| formula | space group | theory | result | observed |
|---|---|---|---|---|
| Sr2Sn | Fm-3m | hybrid DFT (HSE06) | theoretical least direct gap 0.91 eV | - |
| NaAuCl2 | C2/m | HSE06+D3 | theoretical least direct gap 4.88 eV; density 4.87 g/cm³ | - |
| PtAc6I10 | P-1 | hybrid DFT (HSE06) | theoretical least direct gap 0.70 eV | - |
| Mg1 O6 W1 | C2 | DFT (r2SCAN) | theoretical least direct gap 3.83 eV | - |
| PbTeO3 | P41 | DFT (r2SCAN) | theoretical least direct gap 3.49 eV | - |
| Cl3 I3 Nb2 Te2 | P-1 | hybrid DFT (HSE06) | theoretical least direct gap 1.72 eV | - |
| double perovskite Sr$_2$NiTeO$_6$ | C2/m | r²SCAN+U | theoretical least direct gap 2.96 eV | optical gap = 3.71 eV (from a Tauc plot for direct transitions, at 298 K, by diffuse reflectance, on a powder) |
| K2 Pb2 Se3 | I2$_1$3 | hybrid DFT (HSE06) | theoretical least direct gap 1.84 eV | - |
| Ge1 I4 Zn1 | Pm | hybrid DFT (HSE06) | theoretical least direct gap 3.20 eV | - |
| K2BaMnV2O8 | P-3m1 | r²SCAN+U | theoretical least direct gap 3.15 eV | - |
| Cr4 F12 K3 | R-3m | r²SCAN+U+rVV10 | theoretical least direct gap 1.34 eV | - |
| calcite-type MgCO$_3$ | - | hybrid DFT (HSE06) | theoretical least direct gap 7.69 eV | - |
| Ge1 Se1 Te1 | Cc | r²SCAN+rVV10 | theoretical least direct gap 1.47 eV | - |
| Br4 K2 Pd1 | P4/mmm | hybrid DFT (HSE06) | theoretical least direct gap 2.52 eV | optical gap = 1.82 eV (single crystal, 8 K, optical absorption) |
| alpha-KHF$_2$ | I4/mcm | hybrid DFT (HSE06) | theoretical least direct gap 9.40 eV | - |
| F7 Sc2 Tl1 | I4/mmm | hybrid DFT (HSE06) | theoretical least direct gap 6.02 eV | - |